DFT results

## wurtzite aluminum nitride, +2% [0001] uniaxial strain
MEAM (force field) results
remark: without LO-TO splitting
highest-frequency Γ mode without LO–TO splitting: 796 cm-1
lab value: AlN (F-43m): highest zone-centre phonon = 646 cm⁻¹ (film, infrared spectroscopic ellipsometry)

## CuO (cupric oxide), 2D form, in the unit cell of SnO
SevenNet-0 (machine-learned potential) results
remark: doubtful; without LO-TO splitting
highest-frequency Γ mode without LO–TO splitting: 493 cm-1

## LuYAl2O6 [No. 121]
SevenNet-0+D3(BJ) (machine-learned potential) results
remark: without LO-TO splitting
highest-frequency Γ mode without LO–TO splitting: 798 cm-1

## MgZnGe$_2$O$_6$ [R3, rhombohedral]
rigid-ion Morse (force field) results
remark: without LO-TO splitting
highest-frequency Γ mode without LO–TO splitting: 865 cm-1

## AlYO$_3$ [P3m1, trigonal]
DFT (LDA) results
remark: without LO-TO splitting
highest-frequency Γ mode without LO–TO splitting: 733 cm-1

## AlW$_2$ [Fmmm, orthorhombic]
DFT-PBEsol results
remark: without LO-TO splitting
highest-frequency Γ mode without LO–TO splitting: 357 cm-1

## Li$_3$Cd [Fm-3m, cubic]
PBE+D3 results
remark: without LO-TO splitting
highest-frequency Γ mode without LO–TO splitting: 365 cm-1

## LaH$_2$F [P6/mmm, hexagonal], +2% [11-20] uniaxial strain
DFT-PBEsol results
remark: without LO-TO splitting
highest-frequency Γ mode without LO–TO splitting: 1115 cm-1

## TaNb$_2$VO$_{10}$ [Pm, monoclinic]
PET-MAD-S 1.6 (machine-learned potential) results
remark: without LO-TO splitting
highest-frequency Γ mode without LO–TO splitting: 968 cm-1

## LaRu$_3$Si$_2$ [P6/mmm, hexagonal], P = 12 GPa
DFT-PBE results
remark: without LO-TO splitting
highest-frequency Γ mode without LO–TO splitting: 460 cm-1

## Cu$_2$InAlO$_4$ [P-3m1, trigonal]
DFT-r2SCAN results
remark: without LO-TO splitting
highest-frequency Γ mode without LO–TO splitting: 762 cm-1

## BaSrTiSnO$_6$ [F-43m, cubic]
DFT-PBEsol results
remark: without LO-TO splitting
highest-frequency Γ mode without LO–TO splitting: 779 cm-1

## LaGa$_2$ [P6/mmm, hexagonal], (0001) plane strained biaxially by +0.75%
DFT-PBEsol results
remark: without LO-TO splitting
highest-frequency Γ mode without LO–TO splitting: 241 cm-1

## 4H-ZnS [P63mc], +1.5% biaxial strain in the (0001) plane
DFT-PBEsol results
remark: without LO-TO splitting
highest-frequency Γ mode without LO–TO splitting: 332 cm-1
lab value: unstrained ZnS (F-43m): highest zone-centre phonon = 277 cm⁻¹ (Raman scattering at room temperature)

## Li$_2$InSn [Fm-3m, cubic]
SevenNet-l3i5 (machine-learned potential) results
remark: without LO-TO splitting
highest-frequency Γ mode without LO–TO splitting: 246 cm-1

## Ba$_2$ZrTiO$_6$ [Fm-3m, cubic], +1% [110] uniaxial strain
PET-OMat-S+D3(BJ) (machine-learned potential) results
remark: without LO-TO splitting
highest-frequency Γ mode without LO–TO splitting: 760 cm-1

## YInAl$_2$N$_4$ [P2/m, monoclinic]
PET-OMAD-S (machine-learned potential) results
remark: without LO-TO splitting
highest-frequency Γ mode without LO–TO splitting: 650 cm-1

## HfNbIr$_2$O$_8$ [C2/m, monoclinic]
SevenNet-0 (machine-learned potential) results
remark: without LO-TO splitting
highest-frequency Γ mode without LO–TO splitting: 674 cm-1

## Al$_3$Ga$_3$WO$_{12}$ [R3, rhombohedral]
PET-MAD-S 1.6+D3(BJ) (machine-learned potential) results
remark: without LO-TO splitting
highest-frequency Γ mode without LO–TO splitting: 892 cm-1

## chalcopyrite zinc germanium arsenide, -2% [001] uniaxial strain
CHGNet 0.3.0 (machine-learned potential) results
remark: without LO-TO splitting
highest-frequency Γ mode without LO–TO splitting: 178 cm-1
lab value: unstrained ZnGeAs2 (I-42d): highest zone-centre phonon = 276 cm⁻¹ (room-temperature micro-Raman)

## hexagonal La2O3 [P-3m1], -3% biaxial strain in the (0001) plane
PBE+D3(BJ) results
remark: without LO-TO splitting
highest-frequency Γ mode without LO–TO splitting: 446 cm-1
lab value: unstrained La2O3 (P-3m1): highest zone-centre phonon = 408 cm⁻¹ (single crystal, Raman spectroscopy)

## ScTlSe$_2$ [R-3m, rhombohedral], -3.6% [0001] uniaxial strain
DFT-r2SCAN results
remark: without LO-TO splitting
highest-frequency Γ mode without LO–TO splitting: 262 cm-1

## BiSb$_3$S$_6$ [R3m, rhombohedral]
PET-OMAD-S+D3(BJ) (machine-learned potential) results
remark: without LO-TO splitting
highest-frequency Γ mode without LO–TO splitting: 301 cm-1

## BaSc$_2$ZrO$_6$ [R32, rhombohedral]
rigid-ion Morse (force field) results
remark: without LO-TO splitting
highest-frequency Γ mode without LO–TO splitting: 851 cm-1

## Sc$_3$BSn [Pm-3m, cubic], -2% [111] uniaxial strain
DFT-PBE results
remark: without LO-TO splitting
highest-frequency Γ mode without LO–TO splitting: 479 cm-1

## cubic perovskite PbMoO$_3$
DFT-PBE results
remark: without LO-TO splitting
highest-frequency Γ mode without LO–TO splitting: 544 cm-1

## NbGeO$_4$ [Cmmm, orthorhombic]
DFT-r2SCAN results
remark: without LO-TO splitting
highest-frequency Γ mode without LO–TO splitting: 790 cm-1

## ordered Hg$_{0.5}$Zn$_{0.5}$Te [P3m1, trigonal]
DFT-PBE results
remark: without LO-TO splitting
highest-frequency Γ mode without LO–TO splitting: 162 cm-1

## CdZnSeTe [R3m, rhombohedral], (0001) plane strained biaxially by +1.6%
PET-MAD-S 1.6 (machine-learned potential) results
remark: without LO-TO splitting
highest-frequency Γ mode without LO–TO splitting: 200 cm-1

## ordered W$_{0.5}$Mo$_{0.5}$S$_2$, 2D form
DFT-r2SCAN results
remark: without LO-TO splitting
highest-frequency Γ mode without LO–TO splitting: 459 cm-1

## ordered MoAs$_{0.5}$P$_{0.5}$ [P-6m2, hexagonal]
MACE-MPA-0 (machine-learned potential) results
remark: without LO-TO splitting
highest-frequency Γ mode without LO–TO splitting: 275 cm-1

## Al4Se3S [P3m1], +1% uniaxial strain along [11-20], other dimensions held
PBE+D3(BJ) results
remark: without LO-TO splitting
highest-frequency Γ mode without LO–TO splitting: 468 cm-1